First-principles data

[DFT (PBE)] Li₂FeTe₂ [P-4m2], treated as non-magnetic: V/N = 24 A^3/atom
[SevenNet-0+D3(BJ) (machine-learned potential)] Hf3S4Se2 [Cm]: formation energy per atom = -1.6 eV atom⁻¹
[r2SCAN meta-GGA] B2 CoAl [Pm-3m], at a pressure of 3 GPa: a = 2.808 Å, mass per unit volume = 6.447 g/cm^3, average nearest-neighbor distance ⟨dNN⟩ = 2.431 Å, shortest center-to-vertex distance in the Co coordination polyhedron = 2.431 Å, longest Co bond length in the first coordination shell = 2.431 Å, change in cell volume = -1.446 %; vs experiment: CoAl (CsCl type, Pm-3m) at ambient pressure: a = 2.86 Å; CoAl (Pm-3m) at ambient pressure: density 6.04 g/cm³ (given as specific gravity)
[DFT (PBEsol)] W₂IrCo₅ [Amm2], using the Ta₂IrCo₅ cell parameters: magnetic moment = 0.2 μB/atom
[DFT (PBEsol)] hcp Ir: V/N = 14 A^3/atom; vs experiment: Ir (Fm-3m): volume 14.15 Å³/atom (diffraction)
[DFT (PBEsol)] Ni₃Al [P4/mmm], using the Cu₃Al cell parameters: magnetic moment = 0.2 μB/atom; vs experiment: unstrained Ni3Al (L12, Pm-3m): saturation moment per atom 0.0575 μB
[LAK] InGaPSb [P3m1]: calculated energy band gap = 0.0 eV
[DFT (PBE)] Li₂NiHfS₄ [P2/m]: lowest zone-center optical phonon frequency (negative if imaginary) = -86.50 cm-1